tetragonal CoNbO$_{4}$ (cobalt niobium oxide) in P$\bar{4}$2$_{1}$m
functional: a test of r2SCAN+U's magnetic order (no splitting calculated)
mean altermagnetic splitting in HSE06: 0.000 eV

triclinic (ClO$_{2}$)ClO$_{4}$ in P1
functional: diffusion Monte Carlo on cohesion (with LDA's fixed nodes)
cohesive energy by diffusion Monte Carlo: 2.01 eV per atom

monoclinic PdRhTe$_{2}$I$_{2}$ in C2/m
functional: r2SCAN+rVV10
volume: 29.2 Å³ per atom

triclinic CaF$_{2}$·4H$_{2}$O in P1
functional: r2SCAN+D3
energy of formation: -1.66 eV per atom

orthorhombic DyRuSi (dysprosium ruthenium silicide) in Pnma
functional: PBE
energy of formation: -0.81 eV per atom

trigonal CsNbF$_{6}$ (cesium niobium fluoride) in P3m1
functional: PBE0
calculated least direct gap: 8.63 eV
density: 2.97 g/cm³

monoclinic FeS (iron sulfide) in C2
functional: r2SCAN+rVV10
net moment: 0.00 μB per atom

tetragonal NaIrGe$_{4}$ (sodium iridium germanide) in I4/mcm, spin polarisation off
functional: r²SCAN
shear modulus: 33 GPa
Young's modulus: 78 GPa

orthorhombic RbCa$_{2}$InBr$_{6}$ (rubidium calcium indium bromide) in Amm2
functional: HSE06 with spin-orbit coupling
excess of the least direct gap over the band gap by HSE06 with spin-orbit coupling: 0.17 eV
narrowing of HSE06's band gap by spin-orbit coupling: 0.04 eV

cubic Pr-Mg-Zn compound PrMgZn$_{4}$ in F$\bar{4}$3m
functional: r²SCAN
remark: 4f moments left out
net moment: 0.00 μB per atom

tetragonal Th-U-Co-Ru compound ThUCoRu$_{5}$ in P4/mmm
functional: PBE
density: 13.18 g/cm³
energy above competing phases: 111 meV/atom
cohesive energy: 6.59 eV/atom
states at Fermi level: 1.17 per eV per atom

LiAg2F4 in I-4
functional: HSE06
volume: 15.5 Å³ per atom

Li3Ru6Zn2P6 in I4/mmm
functional: PBEsol, Reuss's bound at 300 K
Reuss bulk modulus at 300 K by PBEsol: 127.8 GPa

orthorhombic Cs$_{2}$LiVO$_{4}$ (cesium lithium vanadium oxide) in Cmc2$_{1}$
functional: DD-r2SCANH with spin-orbit coupling
calculated band gap: 7.52 eV
lab value: band gap 3.7 eV (orthorhombic Cmc21, powder, UV-vis-NIR diffuse reflectance)

monoclinic Cs$_{2}$MgBr$_{4}$ (cesium magnesium bromide) in P2$_{1}$/m
functional: r²SCAN
volume: 40.7 Å³ per atom

cubic SrFe$_{2}$O$_{4}$ (strontium iron oxide) in F$\bar{4}$3m
functional: r2SCAN+U
energy of formation: -1.71 eV per atom

LiAuCl2 in P42/mcm
functional: rev-vdW-DF2
volume: 25.8 Å³ per atom

α-HgI2 in P42/nmc
functional: HSE06
calculated band gap: 1.94 eV
lab value: band gap 2.13 eV (tetragonal, 300 K, direct)

rhombohedral Mn$_{2}$VF$_{6}$ (manganese vanadium fluoride) in R3
functional: HSE06
band gap by HSE06: 2.75 eV

PbHfS3 in Pnma
functional: r²SCAN
volume: 24.3 Å³ per atom
lab value: volume 23.40 Å³/atom (diffraction)

rhombohedral SrMg$_{4}$PbSb$_{2}$ (strontium magnesium lead antimonide) in R$\bar{3}$m
functional: r²SCAN
density: 4.56 g/cm³
energy above competing phases: 2 meV/atom
cohesive energy: 2.72 eV/atom

hexagonal Ce-Cu-Al compound CeCuAl in P$\bar{6}$2m
functional: PBE
net moment: 0.22 μB per atom

PdCrS2 in R-3m
functional: r²SCAN
volume: 17.5 Å³ per atom

orthorhombic MgB$_{2}$C$_{2}$ in Pmma
functional: r²SCAN
net moment: 0.00 μB per atom

tetragonal Ac$_{2}$ThO$_{4}$Br$_{2}$ in I4/mmm
functional: r2SCAN+rVV10
bulk modulus: 64 GPa

rhombohedral Mg$_{3}$TeO$_{6}$ in R$\bar{3}$
functional: r²SCAN
electronic permittivity by r2SCAN: 3.12

tetragonal NaVAs (sodium vanadium arsenide) in P4/nmm
functional: r²SCAN
energy of formation: -0.58 eV per atom

BeHfF6 in Fm-3m
functional: HSE06
calculated least direct gap: 9.72 eV

rhombohedral NaScTi$_{2}$O$_{6}$ (sodium scandium titanium oxide) in R3
functional: HSE06
calculated least direct gap: 4.95 eV

orthorhombic Ir-Mn-Al compound Ir$_{2}$MnAl in Cmcm
functional: r²SCAN
largest atomic moment: 3.77 μB
magnetisation: 0.00 T
size of the spin polarisation at Fermi level: 0.0 %
lead of parallel spins over the best other order: -38 meV per magnetic atom

LuZrIrZn in P4/nmm
functional: r²SCAN
energy of formation: -0.68 eV per atom

tetragonal PbAuF$_{3}$ (lead gold fluoride) in I4/mmm
functional: HSE06
energy of formation: -1.69 eV per atom